First-principles data

When Kr [Fm-3m] (at 4 GPa) is calculated with HSE06+D3, the lattice constant a is 5.116 Å, the theoretical density is 4.156 g/cm³, the mean NN distance is 3.618 Å, the d_min(Kr–first shell) is 3.618 Å, the maximum distance from Kr to its first-shell neighbors is 3.618 Å and the volumetric change is -38.62 %. Measurements on Kr (fcc, Fm-3m) at ambient pressure find a = 5.72 Å. Measurements on Kr (solid, Fm-3m) at ambient pressure find a density of 3.09 g/cm³ (solid, cryogenic).
We ran PET-OMat-S (machine-learned potential) on AlWMo2Co12 [P-6m2] and found that its VRH shear modulus G is 106.7 GPa, its E_VRH is 273.8 GPa, its stiffness matrix element C11 is 368.7 GPa, its stiffness matrix element C12 is 155.1 GPa, its stiffness matrix element C13 is 110.8 GPa and its stiffness matrix element C33 is 403.7 GPa.
When FrKNaBi [P-3m1] (with the lattice vectors of FrKNaSb) is calculated with N12-SX, the theoretical energy gap is 0.18 eV.
We ran r2SCAN on Co2Al3 [I4/mmm] and found that its net magnetic moment μ is 0.23 μB/atom.
When LiTiPb2O6 [R3] ([1-100] axis strained by +3%, remaining dimensions unchanged) is calculated with r2SCAN, the mean NN distance is 2.033 Å, the d_min(Pb–first shell) is 2.149 Å and the maximum distance from Pb to its first-shell neighbors is 2.374 Å.
We ran rVV10 on Hf3Se2Te4 [P-3m1] and found that its lowest Γ-point phonon frequency excluding acoustic modes (imaginary reported as negative) is 17.99 cm⁻¹.
When SnReS4 [P3m1] is calculated with rVV10, the cell volume per atom is 21.0 Å^3/atom.
We ran SCAN+rVV10 on ScCsSe2 [R-3m] and found that its E_f is -1.83 eV per atom.
When 2H-CuGaO2 is calculated with PBEsol, the lowest Γ-point phonon frequency excluding acoustic modes (imaginary reported as negative) is 54.32 cm⁻¹.
When Pd3In2Sn3 [R-3m] (P = 10 GPa) is calculated with PBEsol, the DOS within ~0.2 eV of E_F is 0.365 states/eV per atom.
We ran r2SCANh on Li2HgSiSe3Te [Cc] and found that its theoretical energy gap is 1.89 eV.
We ran HSE06+D3 on SBr3 [Cm] and found that its mean S-site bond distance (CN = 5) is 2.405 Å.
When Co9B2Ge4 [I-42m] is calculated with BEEF-vdW, the net magnetic moment μ is 0.35 μB/atom.
We ran rVV10 on C10H10F2CdN6O2 [P-1] and found that its E_f is -0.41 eV per atom.
When Pb2SnHgTe4 [R-3m] is calculated with r2SCAN, the cell volume per atom is 32.6 Å^3/atom.
When C40 TaGe2 is calculated with WC, the DOS within ~0.2 eV of E_F is 0.364 states/eV per atom.
We ran PET-OMat-S (machine-learned potential) on V6WMn [Cmmm] and found that its lowest Γ-point phonon frequency excluding acoustic modes (imaginary reported as negative) is 126.5 cm⁻¹.
We ran HSE06 on CuGa4MnSe8 [R3m] and found that its DOS within ~0.4 eV of E_F is 0.137 states/eV per atom, its DOS spin polarization near E_F is 94.94 % and its largest atomic spin magnetic moment is 4.290 μ_B.
When BaMgF4 [Cmcm] (under uniaxial strain of +3% in the [010] direction) is calculated with r2SCAN, the cell volume per atom is 14.4 Å^3/atom. Experimentally, unstrained BaMgF4 (Cmc21) has a volume of 14.44 Å³/atom (100 K, diffraction).
When Ti8AgPdZn2 [I4/mmm] is calculated with PBEsol, the E_f is -0.22 eV per atom.
When Fe3B [Pnma] (under biaxial strain of +2% in the (010) plane, other dimensions fixed) is calculated with PBEsol, the mean NN distance is 2.069 Å, the d_min(Fe–first shell) is 2.054 Å and the maximum distance from Fe to its first-shell neighbors is 2.122 Å.
We ran WC on BeTe [F-43m] (-1.2% uniaxial strain along [110]) and found that its hole effective mass (harmonic mean over directions) is 0.285 m0.
We ran HSE12s on CeFeGe2 [Cmcm] (remark: doubtful: it relaxed to a cell whose proportions differ from the given one's by over 8%) and found that its theoretical energy gap is 0.00 eV.
When Pb2CPNIBr [Pm] is calculated with vdW-DF-C09, the average electron effective mass is 0.68 m0.
When AuCuBi2O2Se2 [P-4m2] is calculated with MACE-MPA-0 (machine-learned potential), the cell volume per atom is 18.7 Å^3/atom.
When HfW2O8 [P-3m1] (under biaxial strain of +2% in the (0001) plane, other dimensions fixed) is calculated with HSE06+D3(BJ), the theoretical energy gap is 5.08 eV.
When rosiaite-type PbSb2O6 (P = 7.5 GPa) is calculated with HSE06@PBE, the theoretical energy gap is 2.86 eV. Experiment gives PbSb2O6 (P-31m) an optical gap of 3.54 eV (taking the edge as indirect, at an unstated temperature, by diffuse reflectance, on a powder).
When W3S2Se4 [P3m1] (under uniaxial strain of +1% in the [11-20] direction) is calculated with r2SCAN+D3(BJ), the hole effective mass (harmonic mean over directions) is 0.829 m0, the E(ε) − E(0) is 1.206 meV atom⁻¹ and the stress along the uniaxial loading direction (positive for tension) is 1.966 GPa.
When TaWMo2Co12 [P-6m2] (biaxial ε_∥ = +1%, (0001) plane) is calculated with PBEsol, the net magnetic moment μ is 0.15 μB/atom.
We ran PBEsol on MgCu2SiS4 [Pmn2_1] (under biaxial strain of +1.5% in the (100) plane, other dimensions fixed) and found that its hole effective mass (harmonic mean over directions) is 0.753 m0, its E(ε) − E(0) is 4.349 meV atom⁻¹ and its mean in-plane stress σ_∥ (positive = tensile) is 2.617 GPa.
We ran r2SCAN+D3(BJ) on C10H14O4Pt [P-1] (under biaxial strain of -2.4% in the (001) plane, other dimensions fixed) and found that its theoretical energy gap is 2.57 eV.
When SrRuO3 [I4/mcm] is calculated with r2SCAN+rVV10, the net magnetic moment μ is 0.40 μB/atom. Experimentally, SrRuO3 (orthorhombic perovskite, Pnma) has a saturation moment per atom of 0.28 μB.